We ran LDA on the (11-20) surface of CaIrGaAl (R3m, no. 160) (8.5 Å slab) and found that its density of states within about 0.2 eV of the Fermi level is 0.721 states/eV per atom.
We ran MS-PBEl on a (110) surface slab of TiRu2Ni3Al4 (roughly 8 angstroms thick) and found that its density of states within about 0.2 eV of the Fermi level is 0.557 states/eV per atom.
We ran LDA on O'3-NaNiO2 (C2/m, no. 12) and found that its density of states within about 0.2 eV of the Fermi level is 0.248 states/eV per atom, its mean Fermi velocity is 1.380 10⁵ m/s, its spin polarisation near the Fermi level is 85.42 % and its largest spin moment on one atom is 0.686 μB. As measured, it has an ordered moment of 1 μB (monoclinic Jahn-Teller distorted layered structure, powder, for Ni, neutron diffraction).
We ran PBEsol on the (0001) surface of Mn3C2 (R-3c, no. 167) (6.6 Å slab) and found that its density of states within about 0.2 eV of the Fermi level is 1.006 states/eV per atom, its spin polarisation near the Fermi level is -23.70 % and its largest spin moment on one atom is 2.045 μB.
We ran HSE06 on the (11-20) surface of CoNi2InSb (P-6m2) (4.1 Å film) and found that its density of states within about 0.2 eV of the Fermi level is 0.635 states/eV per atom.
We ran r²SCAN on Ti2Pt2Pd (P4/mbm, no. 127) and found that its density of states within about 0.2 eV of the Fermi level is 0.580 states/eV per atom.
When the (100) surface of La4Pd2Ag5 (P2/m, no. 10) (14.8 Å slab) is calculated with HSE06, the density of states within about 0.2 eV of the Fermi level is 0.647 states/eV per atom.
We ran r²SCAN on a two-dimensional structure of MnSeF (P3m1, no. 156) (3 ML) and found that its density of states within about 0.2 eV of the Fermi level is 0.317 states/eV per atom, its spin polarisation near the Fermi level is 99.99 % and its largest spin moment on one atom is 4.010 μB.
When the (10-10) surface of MgSc2Hf (R-3m, no. 166) (5.5 Å slab) is calculated with LDA, the density of states within about 0.2 eV of the Fermi level is 1.579 states/eV per atom.
When the (110) surface of Ti2MoAu (P4/mmm, no. 123) (9.1 Å slab) is calculated with r²SCAN, the density of states within about 0.2 eV of the Fermi level is 0.760 states/eV per atom.
We ran r²SCAN on Rh3Ga (Pm-3m, no. 221) and found that its density of states within about 0.2 eV of the Fermi level is 1.033 states/eV per atom and its mean Fermi velocity is 3.132 10⁵ m/s.
We ran LDA on Ba2Bi (I4/mmm, no. 139) and found that its density of states within about 0.2 eV of the Fermi level is 0.544 states/eV per atom.
We ran optB88-vdW on the (110) surface of Pt5Pd3 (P4/mmm) (5.9 Å film) (remark: doubtful) and found that its density of states within about 0.2 eV of the Fermi level is 1.972 states/eV per atom.
We ran MS-PBEl on VAu3 (P6_3/mmc, no. 194) (remark: not the ground state) and found that its density of states within about 0.2 eV of the Fermi level is 1.144 states/eV per atom, its spin polarisation near the Fermi level is 55.37 % and its largest spin moment on one atom is 2.364 μB.
When PtZn3 (I4/mmm) is calculated with AM05, the density of states within about 0.2 eV of the Fermi level is 0.280 states/eV per atom.
We ran r2SCAN+rVV10 on the (11-20) surface of La3Bi2Te (P-3m1, no. 164) (6.9 Å slab) and found that its density of states within about 0.2 eV of the Fermi level is 0.492 states/eV per atom.
When the (100) surface of CoNiSi4 (Pmmn, no. 59) (3.8 Å slab) is calculated with r²SCAN, the density of states within about 0.2 eV of the Fermi level is 0.385 states/eV per atom.
When the (010) surface of Ag2Te3 (Immm, no. 71) (4.3 Å slab) is calculated with HSE06, the density of states within about 0.2 eV of the Fermi level is 0.324 states/eV per atom.
We ran HSE06 on the (100) surface of UCu2Si2 (I4/mmm, no. 139) (3.9 Å slab) and found that its density of states within about 0.2 eV of the Fermi level is 0.372 states/eV per atom and its spin polarisation near the Fermi level is 50.40 %.
When the (100) surface of Pd5Au4Ag2 (P-1, no. 2) (14.3 Å slab) is calculated with r²SCAN, the density of states within about 0.2 eV of the Fermi level is 0.437 states/eV per atom.
When the (101) surface of Ta4Mn (I4/m, no. 87) (8.6 Å slab) is calculated with MGGAC, the density of states within about 0.2 eV of the Fermi level is 0.866 states/eV per atom.
We ran r²SCAN on PdSn (P6_3/mmc, no. 194) and found that its density of states within about 0.2 eV of the Fermi level is 0.448 states/eV per atom and its mean Fermi velocity is 8.564 10⁵ m/s.
We ran r²SCAN on the (100) surface of MgAgCu (P4/nmm) (7.6 Å film) and found that its density of states within about 0.2 eV of the Fermi level is 0.325 states/eV per atom.
When the (100) surface of Pd3In (Pmmn, no. 59) (6.9 Å slab) is calculated with r2SCAN+SOC, the density of states within about 0.2 eV of the Fermi level is 0.436 states/eV per atom.
When the (11-20) surface of Rh2Sn3 (P6_3/mmc, no. 194) (8.3 Å slab) is calculated with r2SCAN+D3(BJ)-ATM, the density of states within about 0.2 eV of the Fermi level is 0.550 states/eV per atom.
When the (110) surface of Pt4Ag5 (I4/mmm, no. 139) (12.0 Å slab) is calculated with TM, the density of states within about 0.2 eV of the Fermi level is 0.656 states/eV per atom.
When a (10-10) surface slab of La3CoAl3Si2 (around 12 Å in thickness, indices relative to the ordered structure's axes, outermost La exchanged for Y) is calculated with r²SCAN, the density of states within about 0.2 eV of the Fermi level is 0.492 states/eV per atom.
When the (11-20) surface of ZrNb3N4 (P-6m2, no. 187) (6.0 Å slab) is calculated with HSE06, the density of states within about 0.2 eV of the Fermi level is 0.448 states/eV per atom.
When the (11-20) surface of Co2Pd3Ni2 (R3m, no. 160) (6.5 Å slab) is calculated with PBEsol, the density of states within about 0.2 eV of the Fermi level is 1.263 states/eV per atom, the spin polarisation near the Fermi level is -70.08 % and the largest spin moment on one atom is 2.088 μB.
We ran r2SCAN+rVV10 on Sc3AsTe (P2_1/m, no. 11) and found that its density of states within about 0.2 eV of the Fermi level is 0.742 states/eV per atom.
When the (010) surface of NiCu4Al2 (Cm, no. 8) (3.6 Å slab) is calculated with HSE06 (remark: doubtful), the density of states within about 0.2 eV of the Fermi level is 0.356 states/eV per atom.
When the (101) surface of V5W4Ru (P4/mmm, no. 123) (8.9 Å slab) is calculated with HSE12s+SOC, the density of states within about 0.2 eV of the Fermi level is 0.535 states/eV per atom.